Computed values

At the r2SCAN+D3(BJ) level, YInSe3 (P3m1, #156) shows an average volume per atom of 28.8 Å3/atom. According to r²SCAN, a neutral Ga vacancy (8-fold site) in Ca2Pt4AgGa3 (P-4m2) (30-atom cell) has a mean density of states in a window of roughly ±0.4 eV centred on EF of 0.317 states/eV per atom. According to mBEEF, Hf3Ti3TeS5Se6 (P31m, #157) (short dopant–dopant distance) (remark: doubtful: it includes the strain energy of another functional's geometry) has an energy of the pair relative to the two isolated defects of 0.004 eV. At the r²SCAN level, the neutral hydrogen interstitial (H_i) in NbWCo4 (P-3m1, #164) (36 atoms/cell) shows a largest host-atom relaxation distance of 0.081 Å. At the HISS level, the (1 0 1) surface plane of PtTe (P42/mmc, #131) (t_film = 3.4 Å) shows a calculated bandgap of 0.00 eV. Experiment gives bulk PtTe (R-3m) a band gap of 0 eV (a metal, no gap). At the SevenNet-0 (machine-learned potential) level, In substituting for Ti (12-fold site) in Ti5Se4 (I4/m) (1 in 15) shows a substitution energy E_sub of 1.72 eV. At the r²SCAN level, La3Pd3Ag3Al5Ga (P2, #3) (two solute atoms far from each other) shows a d_min(Ga–Ga) of 6.340 Å. According to r²SCAN, hafnium at the tantalum position (Hf_Ta) in tantalum arsenide (I41md, #109) (1/18 substitution) has a lattice parameter a of 3.447 Å, a unit-cell edge length c of 11.76 Å, a mean dopant–neighbour distance over the 6 closest atoms of 2.652 Å and a per-atom volume change ΔV/V0 of 0.585 %. According to EAM (force field), the (1 1 0) surface plane of Fe2PtPd (P4/mmm, #123) (t_film = 5.7 Å) has a surface energy σ of 2.17 J/m². According to SevenNet-0+D3(BJ) (machine-learned potential), the (010) surface of Ga2SSeTe (Cm) (3.9 Å film) has a surface energy σ of 0.37 J/m². At the r2SCAN+D3(BJ)-ATM level, sulfur at the oxygen position (S_O) in La2ZnO2 (I4/mmm, #139) (1/10 substitution) shows a mean density of states in a window of roughly ±0.4 eV centred on EF of 0.439 states/eV per atom. According to GAM, Sc5Bi2Sb2Te (C2/m, #12) (remark: doubtful: it includes the strain energy of another functional's geometry) has an E_f of -0.33 eV/atom.